First-principles data

Crystal, Symmetry, Case, Theory, Remark, Result, experimental value
AgLuSeTe, R3m, -, PBE+D3(BJ), -, mean atomic volume 25 Å³/atom, -
GaAl3N4, P-4m2, at 15 GPa, MACE-MPA-0+D3(BJ) (machine-learned potential), -, mean atomic volume 10 Å³/atom, -
Cd2HgS2Se, P3m1, +1.5% [0001]/[11-20] shear strain, DFT (PBEsol), -, elastic strain energy 0.250 meV atom⁻¹; τ_shear 0.205 GPa, -
AgCu3Ni2Sn2, Pm, "+2% biaxial strain in the (001) plane, other dimensions held", DFT (PBE), -, density of states N(E) averaged over approximately EF ± 0.2 eV 0.450 states/eV per atom, -
IrPtCu9Al, Imm2, -3% biaxial strain in the (001) plane, DFT-LDA, -, computed electronic band gap 0.0 eV, -
titanium tantalum aluminum carbide (TiTa8AlC6), P-6m2, uniaxial strain ε = -3% along [11-20], PW91, "doubtful: the cells may differ in a second way, such as a distortion that only some of them made, so their differences needn't come from the stated change", density of states N(E) averaged over approximately EF ± 0.4 eV 0.418 states/eV per atom; spin polarisation in the vicinity of the Fermi level 5.48 %; maximum local spin moment 0.515 μB, -
O2PbSeZr, P4/mmm, -, DFT (PBEsol), -, mean atomic volume 19 Å³/atom, -
B1 AsIn, -, "under biaxial strain of +1.6% in the (111) plane, other dimensions fixed", GFN1-xTB (tight binding), -, lowest ω_opt(Γ) (< 0 if imaginary) 190.5 1/cm, -
spinel Na2O4W, -, +2.4% (001) biaxial strain, DFT (PBEsol), -, mean atomic volume 14 Å³/atom, "unstrained Na2O4W (Fd-3m): volume 13.59 Å³/atom (298 K, diffraction)"
ordered Sn0.5Si0.5C, P63mc, -, PET-OMat-S (machine-learned potential), -, mean atomic volume 13 Å³/atom, -
L10 AuCu, P4/mmm, +2% biaxial strain in the (001) plane, DFT (PBE), "doubtful: the k-mesh, or the interpolation on it, may be too coarse", elastic strain energy 3.681 meV atom⁻¹; mean in-plane normal stress in the tension-positive convention 1.567 GPa, -
SnGeO4, -, "sheet, +1.6% uniaxial strain along a shortest lattice vector", rigid-ion Morse (force field), -, "elastic strain energy 3.045 meV atom⁻¹; in-plane uniaxial stress (+ tensile, − compressive) 2.187 N/m", -
C2Hf3Mo3N4, P-3m1, at 10 GPa, SevenNet-0 (machine-learned potential), -, mean atomic volume 11 Å³/atom, -
O2Si, C2, +0.75% (001) biaxial strain, DFT (PBE), -, computed electronic band gap 5.6 eV, "unstrained O2Si (quartz, P3121): band gap 9.0 eV (approximate)"
magnesium indium oxide (Mg2In2O5), P63/mmc, -, rSCAN, doubtful, reciprocal of the direction-averaged inverse hole effective mass 3.602 m0, -
WMo3S8, Imm2, -0.5% biaxial strain in the (010) plane, PBE+D3(BJ), -, a 3.134 Å; b 24.20 Å; unit-cell parameter c 5.429 Å; ρ_calc 5.875 g/cc; mean nearest-neighbour (NN) spacing 2.397 Å; shortest bond length from Mo to its first coordination sphere 2.396 Å, -
hafnium tin sulfide (HfSnS4), P-4m2, at 3 GPa, DFT (PBEsol), -, density of states N(E) averaged over approximately EF ± 0.2 eV 0.104 states/eV per atom, -
AlInSb2, F-43m, -, PBE+D3, -, energy relative to the ordered P-4m2 structure 7.959 meV atom⁻¹, -
Co3O6Te, R3, -, DFT (PBEsol), not the ground state, ρ_calc 6.354 g/cc; mean nearest-neighbour (NN) spacing 1.984 Å; a 5.120 Å; unit-cell parameter c 13.83 Å; average distance from the Co site to its 6 nearest neighbors 2.072 Å, "a = 5.187, c = 13.802 Å (300 K, neutron powder diffraction)"
stannite-type Cu2Se4SnZn, -, +2.4% (001) biaxial strain, DFT (r2SCAN), -, elastic strain energy 5.717 meV atom⁻¹; mean in-plane normal stress in the tension-positive convention 1.645 GPa, -
B6N5Sb, R32, -, rev-vdW-DF2, -, ρ_calc 3.089 g/cc; mean nearest-neighbour (NN) spacing 1.548 Å; a 4.740 Å; unit-cell parameter c 21.28 Å; average distance from the Sb site to its 3 nearest neighbors 1.966 Å, -
Mg6HgTe7, R3m, on the lattice of Cd6HgTe7, DFT (PBE), -, computed electronic band gap 0.7 eV, -
lutetium aluminum oxide (LuAlO3), P63/mmc, -, DFT (r2SCAN), -, reciprocal of the direction-averaged inverse hole effective mass 1.207 m0, -
hafnium tungsten carbide (Hf2WC3), I4/mmm, -, DFT-LDA, -, density of states N(E) averaged over approximately EF ± 0.2 eV 0.357 states/eV per atom, -